DFT-LDA gives a free-standing 2D crystal of Sn2GeSe6 in R-3, rhombohedral (thickness 1 layer) an EA of 5.66 eV. DFT (PBEsol) gives the O_C defect in Ti2CN in R-3m, rhombohedral (O doping level: 14.3%) a cell parameter a of 3.001 Å, a lattice parameter c of 14.72 Å, a mean distance between the dopant and its 6 nearest neighbours of 2.188 Å and a change in cell volume per atom of -0.204 %. rigid-ion Morse (force field) predicts that the (110) surface of rock-salt ZnO in Fm-3m (10.6 Å film) has a surface energy per unit area of 1.94 J/m^2. DFT (PBE) gives the TaW (010) surface in Cmmm, orthorhombic (slab thickness = 13.9 Å) an average nearest-neighbor distance ⟨dNN⟩ of 2.762 Å, a distance between the top and bottom atomic planes of the slab of 11.58 Å and a minimum interatomic distance of 2.701 Å. PET-MAD-S 1.6+D3(BJ) (machine-learned potential) predicts that the strontium iodide (001) surface in Pnma, orthorhombic (slab thickness = 4.3 Å) has a surface energy per unit area of 0.33 J/m^2. r2SCAN meta-GGA gives the In2GaSb2As (010) surface in Cm, monoclinic (slab thickness = 4.5 Å) a theoretical direct gap Eg,dir of 1.702 eV. rev-vdW-DF2 gives the HZO (100) surface in Pmmn, orthorhombic (slab thickness = 3.6 Å) a VBM depth below vacuum of 6.44 eV. DFT-LDA predicts that FeB-type titanium monosilicide has a DOS within ~0.4 eV of EF of 0.400 states/eV per atom. DFT-LDA predicts that the Rb2PdTe2 (100) surface in Immm, orthorhombic (slab thickness = 4.0 Å) has an average nearest-neighbor distance ⟨dNN⟩ of 2.815 Å, a distance between the top and bottom atomic planes of the slab of 2.767 Å and a minimum interatomic distance of 2.505 Å. r2SCAN+D3(BJ) gives the Sb_S⁰ defect (site 1 of 3) in Sb2STe2 in P1, triclinic (supercell of 30 atoms) a theoretical HOMO-LUMO gap of 0.000 eV. DFT (PBE) predicts that the AgPdAl2 (110) surface in Fm-3m, cubic (slab thickness = 8.9 Å) has an average nearest-neighbor distance ⟨dNN⟩ of 2.648 Å, a distance between the top and bottom atomic planes of the slab of 7.514 Å and a minimum interatomic distance of 2.535 Å. r2SCAN meta-GGA gives the V_As⁰ defect (next to 3 Al and 1 In) in InAlPAs in P3m1, trigonal (supercell of 36 atoms) (remark: doubtful) a net spin magnetisation per cell of 0.334 μB and a maximum atom-resolved spin moment of 0.028 μB. r2SCAN meta-GGA gives the Li_i⁰ defect in indium oxide in Pbcn, orthorhombic (O-rich limit, 40-atom supercell) a ΔEf of 0.36 eV. DFT (PBE) predicts that the MoRu (11-20) surface in P-6m2, hexagonal (slab thickness = 9.7 Å) has an average nearest-neighbor distance ⟨dNN⟩ of 2.607 Å, a distance between the top and bottom atomic planes of the slab of 8.034 Å and a minimum interatomic distance of 2.557 Å. DFT (PBEsol) predicts that Na5Li3F8 in I4/mmm, tetragonal has a directional harmonic mean hole mass ⟨1/mh*⟩⁻¹ of 2.317 m0. PET-OMat-S (machine-learned potential) predicts that the In_Cu⁰ defect (site 2 of 2) in Cu3In2GaSe6 in P-4m2, tetragonal (24-atom simulation cell, with respect to the elemental phases) has a ΔEf of 1.13 eV. DFT (PBEsol) predicts that vaesite (nickel disulfide) has a cell parameter a of 5.522 Å, a mass density of 4.846 g/cm³ and an average nearest-neighbor distance ⟨dNN⟩ of 2.172 Å. Measurements on it find a = 5.676 Å (135 K, diffraction) and a density of 4.435 g/cm³ (300 K). DFT (PBE) gives the palladium diselenide (001) surface in Pa-3, cubic (slab thickness = 9.4 Å) an average nearest-neighbor distance ⟨dNN⟩ of 2.474 Å, a distance between the top and bottom atomic planes of the slab of 7.878 Å and a minimum interatomic distance of 2.401 Å. DFT (PBE) predicts that the F_i⁰ defect in trirutile iron tellurate (supercell of 36 atoms) (remark: not the ground state) has a maximum change in position of a host atom of 0.696 Å. r2SCAN meta-GGA predicts that the Al_Ge defect in tungsten digermanide in I4/mmm, tetragonal (1 of 18 replaced) has a DOS within ~0.4 eV of EF of 0.241 states/eV per atom. DFT (PBE) gives TaB in Fm-3m a DOS within ~0.2 eV of EF of 0.186 states/eV per atom and a Fermi velocity averaged over the Fermi surface of 6.136 10⁵ m/s. PBE+D3(BJ) gives a (100) slab of indium antimonide (t ≈ 14 Å, outermost Sb atoms replaced with P) an E_vac − EF of 4.33 eV. DFT (PBEsol) gives a sheet of Si (remark: doubtful) an E_vac − EF of 4.65 eV. DFT (PBEsol) predicts that the Li3Ga2 (0001) surface in R-3m, rhombohedral (slab thickness = 9.2 Å) has a DOS within ~0.2 eV of EF of 0.444 states/eV per atom. PBE0@PBE predicts that the Al4GeO8 (001) surface in C2/m, monoclinic (slab thickness = 22.7 Å) has a VBM depth below vacuum of 8.36 eV. DFT (PBE) predicts that the manganese antimonide (11-20) surface in P63/mmc, hexagonal (slab thickness = 4.0 Å) has a theoretical bandgap of 0.00 eV. r2SCAN meta-GGA predicts that HfRuP in P31m, trigonal has a DOS within ~0.4 eV of EF of 0.458 states/eV per atom. DFT (PBE) predicts that the RuCuAl2 (110) surface in P4/mmm, tetragonal (slab thickness = 8.7 Å) has a surface energy per unit area of 1.58 J/m^2. DFT (PBE) gives the AgAl (10-11) surface in R-3m, rhombohedral (slab thickness = 7.7 Å) an average nearest-neighbor distance ⟨dNN⟩ of 2.691 Å, a distance between the top and bottom atomic planes of the slab of 6.731 Å and a minimum interatomic distance of 2.669 Å. DFT (PBEsol) predicts that the Pb_Bi defect in a sheet of BiSbS3 (1 of 4 replaced) (remark: doubtful: the moment doesn't fit the electron count, so bands are partly filled on this k-mesh) has a net spin magnetisation per cell of 0.794 μB and a maximum atom-resolved spin moment of 0.078 μB. DFT (PBE) gives the WAlN2 (11-20) surface in P3m1, trigonal (slab thickness = 7.5 Å) an average nearest-neighbor distance ⟨dNN⟩ of 1.893 Å, a distance between the top and bottom atomic planes of the slab of 6.185 Å and a minimum interatomic distance of 1.827 Å. DFT (PBEsol) predicts that the (100) surface of rutile SnO2 in P42/mnm (9.5 Å film) has an average nearest-neighbor distance ⟨dNN⟩ of 2.039 Å, a distance between the top and bottom atomic planes of the slab of 9.305 Å and a minimum interatomic distance of 2.013 Å.